LDA predicts that monoclinic ordered Hf0.5Zr0.5O2 in P21/c has a volume of 12.3 Å³ per atom.
LDA predicts that monoclinic Br2Cl3F3 in Cm (-2.4% [010] uniaxial strain) (remark: doubtful: it relaxed to a cell whose proportions differ from the given one's by over 8%) has a volume of 18.4 Å³ per atom.
GFN1-xTB (tight binding) predicts that monoclinic NbWMo2S8 in Cm (under 1.5 GPa) has a volume of 16.7 Å³ per atom.
PBE gives TeMoO6 in P4/mmm (at 5 GPa) a volume of 13.4 Å³ per atom.
MACE-MPA-0 (machine-learned potential) predicts that cubic ordered Cd0.5Zn0.5S in F-43m has a volume of 23.1 Å³ per atom.
PET-OMat-S (machine-learned potential) predicts that monoclinic IrNi2Cu2Al5 in Cm (-2% (001) biaxial strain) has a volume of 13.5 Å³ per atom.
SevenNet-0+D3(BJ) (machine-learned potential) gives Sn2S3Se in P3m1 (+2% biaxial strain in the (0001) plane) a volume of 23.0 Å³ per atom.
PBE predicts that hexagonal NaAgAs in P63/mmc has a volume of 20.1 Å³ per atom.
r2SCAN gives tetragonal HfSi5N8 in I-4 a volume of 10.4 Å³ per atom.
In the lab, NiSb (P63/mmc) shows a volume of 17.28 Å³/atom (diffraction). PBE predicts that hexagonal nickel antimonide has a volume of 17.7 Å³ per atom.
GFN1-xTB (tight binding) predicts that SnGe in P3m1 (-2.4% biaxial strain in the (0001) plane) has a volume of 27.8 Å³ per atom.
MACE-MPA-0 (machine-learned potential) gives trigonal TaW2MoN4 in P-3m1 a volume of 10.2 Å³ per atom.
PBEsol gives HfTaB2 in P4/mmm a volume of 12.7 Å³ per atom.
EAM (force field) predicts that tetragonal NiPtAg2Au4 in P4/mmm has a volume of 16.1 Å³ per atom.
LDA predicts that monoclinic ordered Hg0.5Zn0.5S in Cm (+3% [010] uniaxial strain) has a volume of 21.9 Å³ per atom.
RPBE gives hexagonal AuNiO2 in P63/mmc (remark: doubtful) a volume of 12.1 Å³ per atom.
GFN1-xTB (tight binding) gives hexagonal WSSe in P-6m2 a volume of 17.9 Å³ per atom.
When MgAg (Pm-3m) is measured, the volume is 18.16 Å³/atom (diffraction). r2SCAN gives B2 MgAg in Pm-3m a volume of 18.0 Å³ per atom.
Measurements on Bi (R-3m) find a volume of 34.99 Å³/atom (4 K, diffraction). r2SCAN gives bcc bismuth a volume of 31.2 Å³ per atom.
PBEsol gives cubic ErYInCd in F-43m a volume of 25.4 Å³ per atom.
Experimentally, ZrAl3 (I4/mmm) at ambient pressure has a volume of 17.34 Å³/atom (diffraction). PET-OMat-S (machine-learned potential) gives tetragonal zirconium trialuminide (under 6 GPa) a volume of 16.5 Å³ per atom.
PBEsol gives rhombohedral Co2Ni2Cu in R-3m (+1.5% (0001) biaxial strain) a volume of 10.8 Å³ per atom.
GFN1-xTB (tight binding) predicts that orthorhombic ordered NbW0.5Mo0.5Se4 in Pmm2 (-0.5% (010) biaxial strain) has a volume of 18.4 Å³ per atom.
MACE-MPA-0 (machine-learned potential) predicts that monoclinic Ge2BiSb3Te8 in Cm (under 4 GPa) has a volume of 28.4 Å³ per atom.
PBE predicts that monoclinic Na5AgF6 in P2/m has a volume of 13.5 Å³ per atom.
PBEsol predicts that rhombohedral NaMoO3 in R-3c (+1% (0001) biaxial strain) has a volume of 11.6 Å³ per atom.
MACE-MPA-0 (machine-learned potential) gives CsCl-type PdIn a volume of 17.8 Å³ per atom.
Experimentally, NbN (P-6m2) at ambient pressure has a volume of 10.44 Å³/atom (diffraction). AM05 gives WC-type NbN in P-6m2 (at 6 GPa) a volume of 10.6 Å³ per atom.
LDA gives tetragonal GeSc2Se4 in I-4m2 a volume of 22.1 Å³ per atom.
rev-vdW-DF2 gives monoclinic InGe2TaTe8 in Cm (-0.75% [010] uniaxial strain) a volume of 30.7 Å³ per atom.
PBEsol predicts that monoclinic ordered Ga0.75Al0.25As in Pm (-1% (001) biaxial strain) has a volume of 22.6 Å³ per atom.
Experimentally, unstrained RbAu3Se2 (P-3m1) has a volume of 28.17 Å³/atom (diffraction). PBEsol gives RbAu3Se2 in P-3m1 (+2.4% biaxial strain in the (0001) plane) a volume of 28.3 Å³ per atom.